Calculated properties

| formula | symmetry | case | functional | result | experimental value |
|---|---|---|---|---|---|
| Na2ZnGeS4 | Pc | - | r2SCAN meta-GGA | density 2.80 g/cc; energy above the lowest-energy combination of other phases 20 meV atom⁻¹; crystal binding energy relative to isolated atoms 3.39 eV per atom | - |
| PdSiSr | P2_13 | - | r2SCAN, for the best-conducting or the mean polarisation | energy of the first plasmon for the polarisation of highest conductivity or averaged over polarisations 12.19 eV | - |
| As5Cd2Ga5I4 | Imm2 | - | r2SCAN+rVV10, averaged at 300 K | avg. m_h* 0.88 m0 | - |
| Ca3P4Y5 | R-3m | - | r2SCAN meta-GGA | atomic volume 29.6 Å³/atom | - |
| SbPoCl | P63mc | - | HSE06 with spin-orbit coupling | Rashba spin-orbit coupling parameter at the top of the valence band in HSE06 3.33 eV Å; overall weight of one spin axis in the CB-edge spin texture with the HSE06 hybrid functional 52 %; direct–fundamental bandgap difference ΔE_g in HSE06 with SOC 0.01 eV; overall single-axis fraction of the VBM spin texture (HSE06) 50 %; HSE06 VBM valley splitting 0.000 meV | - |
| SrGa2Se4 | I422 | - | r2SCAN meta-GGA | optical dielectric constant 5.89 | - |
| Hg2Sr | Imma | - | r2SCAN meta-GGA | α_sol (flat surface) 39 %; −Re(ε)/Im(ε) at a wavelength of 555 nm 0.45; optical reflectivity at a wavelength of 555 nm 50 %; T_vis (daylight, 10 nm thick film) 33 %; 555 nm reflectivity contrast between light polarizations 38 points; second-largest principal plasma energy ħω_p as a fraction of the largest 0.90 | - |
| B5C2N5 | P3m1 | - | r2SCAN meta-GGA | density 3.50 g/cc; energy above the lowest-energy combination of other phases 141 meV atom⁻¹; crystal binding energy relative to isolated atoms 6.85 eV per atom | - |
| In2MgP4Si | I-42m | - | r2SCAN meta-GGA | atomic volume 23.2 Å³/atom | - |
| T2-MgAl2C2 | P-3m1 | - | QSGW with the vertex | quasiparticle band gap from QSGW including vertex corrections 2.93 eV; minimum direct band gap from QSGW with vertex corrections 4.20 eV | - |
| Li2PtO3 (lithium platinate) | C2/m | temperature: 300, grain: 20 | Boltzmann equation in r2SCAN | κ_l,avg (300 K, phonon BTE, r2SCAN) 4.06 W/m·K; lowest principal lattice thermal conductivity at 300 K from the phonon Boltzmann equation with r2SCAN force constants 2.92 W/m·K; ratio of κ_L in the most conductive direction to that in the least conductive at 300 K (Boltzmann transport, r²SCAN) 1.59; average relative linewidth ⟨Γ/ω⟩ at 300 K from the r2SCAN phonon Boltzmann equation 5.1 %; lattice thermal conductivity κ_L at 300 K with 20 nm grains (r2SCAN) 2.3 W/m·K | - |
| CuGaGeTe4 | I-4 | - | r2SCAN+rVV10 | E_f -0.20 eV per atom | - |
| B2CaPt3 | P6/mmm | - | r2SCAN meta-GGA | atomic volume 14.0 Å³/atom | - |
| B2S3 (boron trisulfide) | P-6c2 | - | r2SCAN+rVV10 | computed Kane energy E_P of the lowest direct interband transition 1.48 eV | - |
| Ag3Bi2K3 | R-3m | - | r2SCAN+rVV10 | conduction-band density of states effective mass 0.49 m0; smallest principal value of the conduction-band effective mass tensor 0.17 m0; heaviest principal electron mass 5.22 m0; CB to CB+1 separation ΔE at the CBM k-point 1.08 eV; DOS effective mass m_d* for holes 4.41 m0; minimum eigenvalue of the hole effective-mass tensor 0.49 m0 | - |
| BiIrTe | P2_13 | - | r2SCAN, averaged at 300 K | avg. m_h* 0.30 m0 | - |
| Lu2Te3 (lutetium sesquitelluride) | Fddd | - | r2SCAN+rVV10 | lowest zone-centre optical mode frequency 34 cm^-1; maximum phonon frequency ω_max at Γ (with NAC) 171 cm^-1 | - |
| GePRh4 | P4/mmm | wavelength: 960, thickness: 10 | r2SCAN, for the best-conducting or the mean polarisation | energy of the first plasmon for the polarisation of highest conductivity or averaged over polarisations 21.89 eV | - |
| AlAs4CuSi2 | Pc | - | HSE06 hybrid DFT | atomic volume 21.2 Å³/atom | - |
| FeLi4Sb2 | Pma2 | - | r2SCAN meta-GGA | E_f -0.49 eV per atom | - |
| CaF7HSi | Cm | - | r2SCAN+rVV10 | magnetic moment per atom 0.00 Bohr magnetons per atom | - |
| YZn2 | Imma | - | DFT (PBEsol) | phonon contribution to the resistivity at T = 300 K along the best-conducting axis 26.30 uOhm cm; ratio of the resistivity along the least conductive direction to that along the most conductive 1.49; phonon contribution to the electrical resistivity at 77 K (Ziman formula) 6.18 uOhm cm; temperature coefficient of the phonon-limited resistivity at 300 K 0.35 % per K; Drude relaxation time at 300 K 8.7 fs; plasma frequency (PBEsol) 4.10 eV | - |
| PdZr2Se2S2 | Pm | - | r2SCAN meta-GGA | magnetic moment per atom 0.00 Bohr magnetons per atom | - |
| SbSeI (antimony selenide iodide) | Pnma | - | r2SCAN+rVV10 | static dielectric constant κ 49.6 | - |
| Pd2AlI2 | R-3m | - | rev-vdW-DF2 | atomic volume 24.7 Å³/atom | - |
| BaGeF6 | R-3m | - | r2SCAN, of the electrons alone, at long wavelengths | n 1.500; birefringence 0.027 | - |
| BePt4Zn2 | P4/mmm | - | r2SCAN meta-GGA | magnetic moment per atom 0.00 Bohr magnetons per atom | - |
| NaMgF3 (sodium magnesium trifluoride) | I4/mcm | - | r2SCAN meta-GGA | atomic volume 11.3 Å³/atom | NaMgF3 (Pnma): volume = 11.29 Å³/atom (300 K, diffraction) |
| AsPSe3 | P3 | gap: HSE06, wavelength: 589, thickness: 50 | r2SCAN meta-GGA | computed Kane energy E_P of the lowest direct interband transition 0.37 eV | - |
| BaNb2O6 (barium metaniobate) | Pbam | - | r2SCAN meta-GGA | atomic volume 13.9 Å³/atom | BaNb2O6 (P21/c): volume = 13.86 Å³/atom (diffraction) |
| Al(HF2)F2 | Cccm | - | r2SCAN meta-GGA | magnetic moment per atom 0.00 Bohr magnetons per atom | - |
| LuPtZn | Pnma | - | r2SCAN+rVV10 | α_sol (flat surface) 39 %; −Re(ε)/Im(ε) at a wavelength of 633 nm 0.47; optical reflectivity at a wavelength of 633 nm 58 %; T_vis (daylight, 10 nm thick film) 32 %; 633 nm reflectivity contrast between light polarizations 23 points | - |